ZnO [F-43m] / GW (G₀W₀@PBE) / theoretical Eg: 1.7 eV [experimental value: band gap 3.27 eV (zinc blende)]
Hf3AuZn2 [P-3m1], +3% uniaxial strain along [0001] / PBEsol / lattice parameter a: 4.614 Å / unit cell dimension c: 5.895 Å / D_calc: 13.19 g/cm^3 / mean NN distance: 2.836 Å / minimum first-shell coordination distance d_min of Au: 2.852 Å / largest Au–ligand distance in the first coordination shell: 2.948 Å
GaAlN2 [#156], ε_biax = +1.6% in the (0001) plane / PBEsol / average electron effective mass: 0.23 m_e
In3PAs2 [#36] / PET-MAD-S 1.6 (machine-learned potential) / minimum optical phonon frequency ω_min at the Γ point (imaginary modes negative): 49.83 cm-1
alpha-calcium fluoride, ε_biax = -0.5% in the (111) plane / r2SCAN (remark: without LO-TO splitting) / highest-frequency Γ mode without LO–TO splitting: 330 cm-1 [experimental value: unstrained CaF2 (fluorite, Fm-3m): highest zone-centre phonon 323 cm⁻¹ (single crystal, 300 K, Raman spectroscopy)]
MnFeCoSn [#216] / optB88-vdW / net magnetic moment μ: 1.0 Bohr magnetons per atom [experimental value: saturation moment per atom 1.025 μB (5 K, SQUID-VSM magnetometry)]
La4HfTi3O14 [#166], ε_biax = -3.6% in the (0001) plane / PBEsol / theoretical Eg: 3.0 eV
Be2SeS [#115] / PBE / lattice parameter a: 3.557 Å / unit cell dimension c: 5.027 Å / D_calc: 3.370 g/cm^3 / mean NN distance: 2.158 Å
RhAl3 [#221] / PBEsol / ΔHf: -0.5 eV per atom
NaLaHf2O6 [I-42m], +1% uniaxial strain along [001] / PBEsol / theoretical Eg: 4.0 eV
rutile nickel(II) fluoride [#136] / LDA (remark: doubtful) / directional harmonic mean hole mass ⟨1/mh*⟩⁻¹: 2.525 m_e
TaVSe5 [I4mm], at 1 GPa / PBEsol (remark: doubtful) / largest atomic spin magnetic moment: 0.000 Bohr magnetons
Sr2FeTaO6 [#123] / SevenNet-l3i5 (machine-learned potential) / volume: 13 A^3/atom [experimental value: Sr2FeTaO6 (P21/c): volume 12.57 Å³/atom (diffraction)]
Li2Co3Ni3C2 [#115] / PBEsol / ΔHf: 0.0 eV per atom
Li3Ag [#225], ε_biax = +1.6% in the (001) plane / PBEsol (remark: without LO-TO splitting) / highest-frequency Γ mode without LO–TO splitting: 368 cm-1
MnCoPd3Ni3 [P-4m2], -1.5% biaxial strain in the (100) plane / PET-OMat-S (machine-learned potential) / volume: 13 A^3/atom
antimony(III) telluride (Sb2Te3), two-dimensional crystal, uniaxial ΔL/L0 = +2% along the in-plane direction orthogonal to a shortest lattice vector / HSE06@PBE / IP: 4.9 eV
MgZn5O6 [#8], uniaxially strained by +2.4% along [001] / PBE / volume: 12 A^3/atom
CaZn2Cu3 [Cmmm], -1.5% uniaxial strain along [100] / r2SCAN / E_strained − E_unstrained: 1.044 meV atom⁻¹ / applied uniaxial stress (σ > 0 for tension): -1.436 GPa
CdMnTe2 [#8], uniaxially strained by -1.5% along [100] / PBEsol / directional harmonic mean hole mass ⟨1/mh*⟩⁻¹: 0.484 m_e / largest atomic spin magnetic moment: 3.998 Bohr magnetons / E_strained − E_unstrained: 0.813 meV atom⁻¹ / applied uniaxial stress (σ > 0 for tension): -0.515 GPa
LiVF3 [#194] / PET-OMat-S (machine-learned potential) (remark: not the ground state) / volume: 17 A^3/atom
AlB7P8 [#44] / PET-MAD-S 1.6+D3(BJ) (machine-learned potential) (remark: doubtful: it relaxed to a cell whose proportions differ from the given one's by over 8%) / volume: 18 A^3/atom
cubic CsPbF3 [Pm-3m], +0.75% biaxial strain in the (001) plane / MACE-MPA-0 (machine-learned potential) / volume: 24 A^3/atom [experimental value: unstrained CsPbF3 (Pm-3m): volume 22.12 Å³/atom (diffraction)]
AlCu [P4/nmm] / RPBE / DOS near EF (about ±0.2 eV): 0.261 states/eV per atom / ⟨vF⟩: 8.736 10⁵ m/s
GeSSe [P3m1] / PBE+D3(BJ) / minimum optical phonon frequency ω_min at the Γ point (imaginary modes negative): 145.7 cm-1
Pb2Zn2TeSe3 [#42] / PBE (remark: doubtful) / directional harmonic mean hole mass ⟨1/mh*⟩⁻¹: 1.350 m_e
KC [#142] / PBEsol / volume: 25 A^3/atom [experimental value: volume 26.00 Å³/atom (diffraction)]
Sn7Si [#215] / r²SCAN+rVV10 / compression modulus: 49 GPa
BaPbZr2O6 [#123] / PBE (remark: doubtful) / directional harmonic mean hole mass ⟨1/mh*⟩⁻¹: 1.445 m_e
Chevrel phase Mo6InS8 / PBEsol / volume: 18 A^3/atom
RuIr3O8 [#12] / r2SCAN / volume: 11 A^3/atom
rutile tin dioxide [#136] / PBEsol / directional harmonic mean hole mass ⟨1/mh*⟩⁻¹: 1.441 m_e / Hill shear modulus: 88.16 GPa / isotropic Young's modulus in the Voigt–Reuss–Hill (VRH) scheme: 229.2 GPa / C11: 229.6 GPa / C12: 161.6 GPa [experimental value: shear modulus 101.8 GPa (cassiterite (rutile structure), 298 K, isotropic average), Young's modulus 230 GPa (typical, dense ceramic), C11 261.7 GPa (single crystal), C12 177.2 GPa (cassiterite (rutile structure), 298 K)]